InAlPSb in P1, Fe replacing Al (Fe_Al) (site 3 of 3), sublattice concentration 1/6 | PBE (remark: doubtful: the moment doesn't fit the electron count, so bands are partly filled on this k-mesh) | total spin magnetic moment of the cell: 3.869 μB | largest local spin magnetic moment μ_spin: 3.016 μB
beta-Ag2Te in P2_1/c, (001) surface, 15.2 Å thick | PBEsol | surface energy per unit area: 0.5 J/m^2
orthorhombic TlI, nanosheet, layer number N = 1 | rev-vdW-DF2 | valence band maximum below the vacuum level: 5.4 eV [measured: TlI (Cmcm): ionisation energy 5.6 eV (p-type)]
ordered Ga0.5Al1.5O3 in R-3, neutral missing Al atom (v_Al) (site 1 of 2), 40-atom simulation cell | PBE | calculated largest energy gap near the Fermi level: 4.329 eV | calculated gap between the highest occupied and lowest unoccupied levels: 0.000 eV [measured: Ga0.5Al1.5O3 (alloy, R-3c): band gap 7.88 eV (film, XPS energy-loss onset)]
Hf2ZrTiO8 in P1 | r²SCAN | calculated band-gap energy: 3.6 eV
Zr3GeO8 in I-42m, Ta replacing Zr (Ta_Zr) (4-fold site), sublattice concentration 1/6 | WC | total spin magnetic moment of the cell: 1 μB | largest local spin magnetic moment μ_spin: 0.555 μB
Cu2ZnSnSTe3 in P1 | PBEsol | mean atomic volume: 26 Å3/atom
delta-TaNi3, (100) surface, 4.2 Å thick | optB88-vdW (remark: doubtful) | density of states within about 0.2 eV of the Fermi energy: 0.741 states/eV per atom
InGaAsSb in Pmm2, (010) surface, 11.0 Å film | PET-OMAD-S (machine-learned potential) | surface energy per unit area: 0.5 J/m^2
Mg5ZnO6 in Cmmm, neutral Zn-on-Mg antisite (site 2 of 3), 24-atom cell, from the pure elements | PBEsol | formation enthalpy: 2.9 eV
TaNbO5 in P2_1/m, neutral missing Ta atom (v_Ta), 28-atom simulation cell | PBE | mean outward displacement of first-shell atoms from the defect site: -0.108 Å | max. displacement of host atoms: 1.263 Å
rutile GeO2 in P42/mnm, (100) surface, 8.9 Å film | PBE | valence band maximum below the vacuum level: 8.3 eV
NbIn3N4 in Pm-3m, neutral Nb-on-In antisite defect (Nb_In), 32-atom supercell, referenced to the pure elements | PBE (remark: doubtful: it includes the strain energy of another functional's geometry) | formation enthalpy: -3.5 eV
C15b MgCu4Sn | PBE | density of states within about 0.4 eV of the Fermi energy: 0.191 states/eV per atom
Ga3AlAs4 in Cm, (010) surface, 6.1 Å film | PBE+D3(BJ) (remark: doubtful: it includes the strain energy of another functional's geometry) | surface energy per unit area: 0.8 J/m^2
CaS in R-3m, As substituting for S, under +1.2% of biaxial strain in the (111) plane, 1 in 16 | PBEsol | total spin magnetic moment of the cell: 1 μB | largest local spin magnetic moment μ_spin: 0.526 μB